DFT results

According to GFN1-xTB (tight binding), InB₅N₆ (Amm2) (remark: doubtful: it relaxed to a cell whose proportions differ from the given one's by over 8%) has a calculated smallest direct gap of 0.943 eV.

According to DFT (PBEsol), MgZnW2O8 (P2) (+2.4% uniaxial strain along [001]) has a calculated smallest direct gap of 3.106 eV.

According to DFT (PBE), CsP₄F₁₃ (I-4) has a calculated smallest direct gap of 4.752 eV.

According to DFT (LDA), W3MoS8 (P-6m2) (+2.25% shear strain between [1-100] and [0001]) has a calculated smallest direct gap of 1.498 eV. In the lab, Mo0.25W0.75S2 (alloy, P63/mmc) shows a band gap of 2.27 eV (1 layer, 300 K, scanning tunnelling spectroscopy).